HfSnSi₂O₈ [I4̄m2]
functional: HSE06@PBE
computed band gap: 4.4 eV

scandium zinc oxide Sc₂ZnO₄ [R3m]
functional: DFT (PBEsol)
computed band gap: 2.7 eV

tungsten molybdenum oxide WMo₃O₁₂ [Pm]
functional: hybrid DFT (HSE06)
computed band gap: 2.6 eV

In₃GaPAs₃ [Pm], under biaxial strain of -1.2% in the (100) plane
functional: DFT (PBEsol)
computed band gap: 0.0 eV

PtNi7Si4 [P-3m1], at 5 GPa
functional: DFT (PBE)
computed band gap: 0.0 eV

α-diiron trioxide [R3̄c], under biaxial strain of +4.5% in the (0001) plane
functional: DFT (PBE)
remark: doubtful: the run may have ended in a false, metastable or unconverged electronic or spin state
computed band gap: 0.5 eV
expt.: unstrained Fe2O3 (R-3c): band gap 2.3 eV (approximate)

lithium titanium tungsten oxide LiTiWO₅ [Amm2], -1.5% uniaxial strain parallel to [001]
functional: DFT (PBEsol)
computed band gap: 0.0 eV

RbFeCl3 [P63/mmc], -1% biaxial strain in the (0001) plane
functional: DFT (LDA)
computed band gap: 0.0 eV

HfSSe [P2/m], +1% uniaxial strain along [001]
functional: GW (G0W0@LDA)
computed band gap: 0.9 eV

wurtzite indium mononitride
functional: PBE0
computed band gap: 1.1 eV
expt.: band gap 0.7 eV (photoluminescence)

ScGa₂PO₇ [Cm], +1.5% uniaxial strain parallel to [010]
functional: GW (G0W0@PBEsol)
computed band gap: 6.5 eV

lead bismuth niobium oxide Pb₂BiNbO₆ [I4/m]
functional: HSE06@PBE
computed band gap: 2.2 eV

PdPtTe₂Se₂ [P2/m], in the PdNiTe₂Se₂ lattice
functional: DFT (PBEsol)
computed band gap: 0.0 eV

cubic perovskite CsHgF3 [Pm-3m], +2% biaxial strain in the (001) plane, other dimensions held
functional: r²SCAN+SOC
computed band gap: 1.1 eV

HfZrSi2O8 [I-4m2], +1.6% biaxial strain in the (001) plane
functional: PBE0@PBE
computed band gap: 7.5 eV

hafnium zirconium oxide HfZr₄O₁₀ [R3̄m]
functional: HSEsol
computed band gap: 5.0 eV